Computed values

With SevenNet-0 (machine-learned potential), we obtain for CuCoP2O7 (C2) a volume of 11.2 Å³ per atom. As measured, CuCoP2O7 (P1) has a volume of 10.79 Å³/atom (293 K, diffraction).
Calculations on epsilon-Cu3Sn (Pmmn) (uniaxial strain ∥ [010]: -2.4%) with PBEsol yield a volume of 13.8 Å³ per atom. In the lab, unstrained Cu3Sn (Pmmn) shows a volume of 14.05 Å³/atom (diffraction).
Calculations on Ni2AgAl4 (R3m) with r²SCAN yield a volume of 14.1 Å³ per atom.
With HSE06, we obtain for VCo3B2 (P6/mmm) a volume of 9.2 Å³ per atom.